Computed values

| Formula | Symmetry | Case | lab value | Functional | Remark | Result |
|---|---|---|---|---|---|---|
| BiGaGeTe4 | R3m | two-dimensional (2D) nanosheet, 2L | - | r²SCAN+rVV10 | - | near-Fermi-level density of states (DOS, window half-width ≈ 0.2 eV) 0.194 states/eV per atom |
| L12 Co3Ta | - | - | volume = 12.36 Å³/atom (diffraction) | MACE-MPA-0 (machine-learned potential) | - | cell volume per atom 12 Å^3/atom |
| Ti7WCu8 | Amm2 | neutral Ti vacancy (site 5 of 5), 32-atom cell | - | DFT (PBEsol) | - | near-Fermi-level density of states (DOS, window half-width ≈ 0.4 eV) 0.646 states/eV per atom |
| Mg5O6Zn | P4/mmm | Ga_Zn defect, 1/4 substitution | - | DFT-LDA | - | computed width of the largest electronic gap close to EF 2.376 eV; computed energy separation between the highest filled and lowest empty states 0.000 eV |
| K2P2Rb2Zn | R3m | - | - | DFT (PBEsol) | - | aggregate compressional wave velocity VP 3.315 km s⁻¹; transverse sound velocity vt of the polycrystalline aggregate 1.773 km s⁻¹; ΘD (elastic) 179.7 K |
| ordered CuCNTe0.25Se0.25S0.5 | Cm | - | - | r2SCAN meta-GGA | - | mh* (harmonic average over directions) 0.545 mₑ; E_mix (ref. Cu2C2N2SeS and Cu2C2N2TeS, both Pm) 1.640 meV/atom |
| Al3Ga3InN7 | Cm | - | - | r2SCAN meta-GGA | - | cell volume per atom 11 Å^3/atom |
| Al2RhZr6 | P-62m | Ge_Al defect, 1/6 substitution | - | DFT (PBEsol) | - | substitution energy E_sub -1.0 eV |
| RuSn3Y (100) | I4mm | film 7.0 angstroms in thickness | - | DFT (PBEsol) | doubtful: the cell's symmetry or starting geometry may have kept it from a lower structure | surface energy σ 1.0 J m⁻² |
| Au2InSr (10-10) | P6_3/mmc | film 4.1 angstroms in thickness | - | WC | - | work function 2.9 eV |
| BaMgAu | P-6m2 | - | - | DFT (PBEsol) | - | near-Fermi-level density of states (DOS, window half-width ≈ 0.4 eV) 0.717 states/eV per atom |
| BiMg6NSb | F-43m | - | - | DFT-LDA | - | ΔHf -0.5 eV atom⁻¹ |